| Formula | Space group | Case | experiment | Functional | Calculated energy gap [eV] |
|---|---|---|---|---|---|
| ordered Hf0.5Ti0.5SiO4 | Pmmm, No. 47 | -4.5% (010) biaxial strain | - | r²SCANh | 2.7 |
| LiRh3 | Imm2, No. 44 | -0.8% (100) biaxial strain | - | GGA-PBE | 0.0 |
| LuHg | Pm-3m, No. 221 | constrained to the LaHg lattice | - | r²SCAN | 0.0 |
| Bi (bismuth) | Pmma, No. 51 | Pmma before structural optimization | Bi (phase not stated): band gap 0.8 eV (monolayer, planar honeycomb bonded to SiC(0001), topologically nontrivial gap) | GGA-PBE | 0.0 |
| ordered In0.5Ga1.5O3 | Cm, No. 8 | - | In0.5Ga1.5O3 (alloy, monoclinic beta-Ga2O3 type (dominant), C2/m): band gap 4.55 eV (film) | GGA-PBEsol | 1.6 |
| AgGaO2 (silver gallium oxide) | P3m1, No. 156 | - | AgGaO2 (β, cristobalite type): band gap 2.18 eV | r²SCAN+D4 | 0.0 |
| alpha-ThSi2-type lanthanum disilicide | - | - | band gap 0 eV (tetragonal, a metal, no gap) | WC | 0.0 |
| CoPd | Pm | +4.5% shear strain between [001] and [010] | unstrained Pd0.5Co0.5 (alloy): band gap 0 eV (metallic, no gap) | GGA-PBE | 0.0 |
| cubic SrVO3 | - | nonmagnetic calculation | - | LDA (VWN) | 0.0 |
| rhombohedral KO3I | R3m | - | KO3I (P1): optical gap 4.02 eV (single crystal, 298 K, optical absorption edge) | r²SCAN | 2.5 |
| InGa5Te6 | - | freestanding sheet | - | LDA | 1.5 |
| NiSi2 | Fm-3m | -3% uniaxial strain along [001], other dimensions held | - | revPBE | 0.0 |